First-principles data

compound	symmetry	system	functional	result	lab value
wolframite-type scandium tantalate	-	temperature: 300	Boltzmann equation in r2SCAN	directionally averaged lattice contribution to the thermal conductivity at room temperature (DFT, r2SCAN) 9.4 W/mK; smallest principal value of the lattice thermal conductivity tensor at room temperature from the Boltzmann transport equation with r²SCAN 6.74 W/mK; max-to-min anisotropy ratio of the phonon thermal conductivity at room temperature from r²SCAN BTE calculations 1.76; mean ratio of phonon line width to phonon frequency at room temperature (DFT-BTE, r2SCAN) 1.58 %; coherence fraction κC/(κP + κC) at room temperature from r2SCAN BTE calculations 4.09 %	-
Rh2Pt7	P-31m, No. 162	-	r2SCAN+rVV10	bulk elastic modulus 266 GPa	-
RbY3S4	R-3m, No. 166	-	r2SCAN meta-GGA	bulk elastic modulus 65 GPa	-
Hf3Ni4Si4	Immm, No. 71	-	r2SCAN meta-GGA	elastic shear modulus 121 GPa; elastic modulus 300 GPa	-
Mn2Pt9Sb	P4/mmm	-	r2SCAN meta-GGA	atomic volume 15.5 Å³/atom	-
spinel zinc manganite	-	-	HSE06 hybrid DFT	atomic volume 10.8 Å³/atom	volume = 10.80 Å³/atom (diffraction)
BiIn3S6	Pnma, No. 62	-	HSE06 hybrid DFT	theoretical min. direct gap 1.90 eV; theoretical Eg (with SOC) 1.30 eV	-
Sr2P2Se6	P2_1/c, No. 14	-	r2SCAN meta-GGA	theoretical density 4.31 g/cm^3; energy relative to competing phases -146 meV/atom; cohesive energy Ec 3.69 eV/atom	-
Zr6CN2	P-31m, No. 162	-	r2SCAN meta-GGA	formation energy -1.13 eV/atom	-
(001)-oriented La3Si4 surface	Immm, No. 71	-	r2SCAN meta-GGA	surface energy γ 0.68 J m⁻²	-
KNbSe2	P6_3/mmc, No. 194	-	HSE06 hybrid DFT	theoretical band gap 1.23 eV	-
Ti3Nb2B6	Cmmm, No. 65	-	r2SCAN meta-GGA	formation energy -0.94 eV/atom	-
Sc2Fe3Ir	R-3m, No. 166	-	r2SCAN, with independent particles	film extinction coefficient at 365 nm 2.90; film refractive index at 365 nm 2.45	-
perovskite YTiO3	Pnma	-	r2SCAN meta-GGA	theoretical density 5.33 g/cm^3; energy relative to competing phases 22 meV/atom; cohesive energy Ec 7.00 eV/atom	-
Ho7S8	Fm-3m	-	r2SCAN with the coupling to phonons	r2SCAN Sommerfeld coefficient 14.37 mJ/(mol K²)	-
ScRh3	Pm-3m, No. 221	-	r2SCAN meta-GGA	ρph(300 K) along the best-conducting direction (r2SCAN, SOC-corrected where applicable) 14.06 micro-ohm cm	-
ZrNi3Ga2	P63/mmc	-	r2SCAN, from the optical spectrum	ωp,intra 3.63 eV	-
alpha′H-dicalcium silicate	-	-	r2SCAN0	theoretical min. direct gap 7.02 eV; theoretical density 3.24 g/cm^3; energy relative to competing phases 37 meV/atom	density = 2.96 g/cm³ (γ, powder, X-ray diffraction)
AgCdGaTe3	Cc, No. 9	-	HSE06 hybrid DFT	theoretical band gap 1.05 eV	-
Zr3GeO8	I-42m, No. 121	-	r2SCAN+rVV10	atomic volume 10.9 Å³/atom	volume = 10.91 Å³/atom (diffraction)
PaPd12In3	P4/mmm	-	r2SCAN meta-GGA	atomic volume 16.4 Å³/atom	-
chalcopyrite copper indium telluride	-	-	r2SCAN meta-GGA	atomic volume 30.3 Å³/atom	volume = 29.33 Å³/atom (diffraction)
Ga2Si2O7	P-1	-	HSE06, of the electrons alone, at long wavelengths	double refraction 0.039; index of refraction 1.708	-
Cu2MnS3	Fdd2, No. 43	-	r2SCAN meta-GGA	total magnetic moment per atom 0.50 μB per atom	-